When CuInTe2 (I-42d) is measured, the longitudinal speed of sound is 3.516 km/s (polycrystal, 295 K, ultrasonic pulse-echo) and the transverse speed of sound is 1.85 km/s (at room temperature, by ultrasonic pulse-echo, on a polycrystal). When CuInTe2 (chalcopyrite, I-42d) is measured, the Debye temperature is 195 K. When CuInTe2 (I-42d) is measured, the Poisson's ratio is 0.313. When CuInTe2 (P3m1) is calculated with DFT (PBE) (remark: doubtful), the C44 is 12.24 GPa, the Poisson's ratio (Voigt–Reuss–Hill average) is 0.316, the polycrystalline P-wave velocity is 3.300 km/s, the polycrystalline transverse sound velocity is 1.711 km/s and the Debye temperature from elastic wave velocities is 181.0 K.
We ran DFT (PBEsol) on a (0001) film of Ga13C2 (about 12 Å thick) and found that its work function φ is 3.79 eV.